DFT results

| compound | symmetry | case | functional | remark | ionization energy [eV] | experimental value |
|---|---|---|---|---|---|---|
| rutile MgF2 | P42/mnm | (001) surface, 13.7 Å film | HSE06+D3(BJ) | - | 9.56 | - |
| Hf2ZrS6 | C2/m | sheet, 1 layer | DFT (LDA) | - | 6.54 | - |
| rhombohedral Sb2Se3 | - | two-dimensional (2D) nanosheet, 3 layers thick | r²SCAN+rVV10 | - | 5.17 | Sb2Se3 (orthorhombic, Pbnm setting, Pnma): ionisation energy = 5.13 eV ((100) face, XPS valence band edge and secondary electron cut-off) |
| ZnGeN2 | R3m | (11-20) surface, 8.1 Å film | DFT (LDA) | - | 5.76 | - |
| cubic AsB | - | (110)-oriented surface, 15.3 Å thick film | DFT (LDA) | - | 5.22 | - |
| CsO | Immm, orthorhombic | (010)-oriented surface, 12.7 Å thick film | DFT-PBEsol | - | 2.32 | - |
| C | Fd-3m | (110) surface, 5.0 Å film, hydrogen-capped | DFT-PBEsol | - | 3.49 | - |
| W2SSe3 | Pmn21 | sheet, 1 layer | PBE+D3(BJ) | doubtful | 5.34 | - |
| ferroelectric LiNbO3 | R3c | (11-20) surface, 7.8 Å film | DFT-r2SCAN | - | 7.52 | - |
| GeSb2Se2Te2 | R3m, rhombohedral | two-dimensional (2D) nanosheet, 1L nanosheet | r²SCAN+rVV10 | doubtful | 5.92 | - |
| Bi2BrCl5 | - | sheet | HSE06@PBE | doubtful | 8.14 | - |
| low quartz (O2Si) | - | (0001)-oriented surface, 5.4 Å thick film | DFT-PBEsol | - | 8.29 | O2Si (amorphous): ionisation energy = 9.4 eV |
| Sn2SSe | - | sheet | WC | - | 4.29 | - |
| ordered Sn0.5Ge0.5O2 | P21/c, monoclinic | (001)-oriented surface, 9.8 Å thick film | RPBE | - | 7.21 | - |
| tetragonal GeS2 | I-42d | (110) surface, 9.8 Å film | MS2 | - | 6.88 | - |
| BN | Fmm2, orthorhombic | two-dimensional (2D) nanosheet, 4 layers thick | r²SCAN+rVV10 | - | 5.92 | - |
| WMoTe4 | C2/m | sheet, 2 layers | HSE06@PBE | - | 4.82 | - |
| LaO3Y | C2/m, monoclinic | (001)-oriented surface, 11.4 Å thick film | DFT-r2SCAN | - | 5.21 | - |
| BaCdFSb | P4/nmm, tetragonal | (100)-oriented surface, 6.8 Å thick film | DFT-PBEsol | - | 3.24 | - |
| InLa2O6Sc | P21/c, monoclinic | (010)-oriented surface, 11.7 Å thick film | WC | - | 5.60 | - |
| beta-N4Si3 | - | (0001)-oriented surface, 4.4 Å thick film | DFT (LDA) | - | 6.11 | - |
| Sb2Te3 | - | neutral tellurium vacancy (V_Te) (3-fold site) in a sheet, 45-atom simulation cell, biaxially strained in-plane by -2% | PW91 | - | 4.56 | - |
| β-GaSe | P63/mmc | sheet, 3 layers | rev-vdW-DF2 | - | 5.51 | GaSe (P-6m2): ionisation energy = 5.4 eV (ultraviolet photoemission in ultrahigh vacuum) |